Calculated properties

Formula, Symmetry, Case, Method, Remark, Result, experimental value
HfRuFeSi, "Imm2, orthorhombic", -, HSE06 hybrid DFT, -, maximum phonon frequency at Γ (simulation cell) 331.4 cm^-1, -
InP₃Sb₄, "Cm, monoclinic", lattice parameters set to InB₃Sb₄ values, r2SCAN meta-GGA, -, average nearest-neighbour interatomic distance 2.545 Å; average of the 4 shortest interatomic distances from the P site 2.525 Å, -
BeCd3Se2Te2, Fmm2, -, PBEsol+D3(BJ), -, reciprocal of the direction-averaged inverse hole effective mass 0.211 mₑ, -
InAu₂ZnAl, "P3m1, trigonal", -, r2SCAN meta-GGA, -, volume 19 Å3/atom, -
NiWO4, P2/c, -, AM05, not the ground state, largest atomic spin magnetic moment 1.517 Bohr magnetons, "ordered moment 2.25 μB (for Ni, by neutron diffraction, on a single crystal)"
Au₃Cu, "Pm3̄m, cubic", under uniaxial strain of -4.5% in the [111] direction, PET-OMAD-S (machine-learned potential), -, "strain energy per atom 12.20 meV atom⁻¹; uniaxial stress (+ tensile, − compressive) -5.579 GPa", -
VPt₅, "Cmmm, orthorhombic", lattice parameters set to TiPt₅ values, AM05, -, calculated VBM–CBM gap 0.0 eV, -
CdInGaSnAs₄, "I4̄, tetragonal", -, GW (G0W0@r²SCAN), -, calculated VBM–CBM gap 0.4 eV, -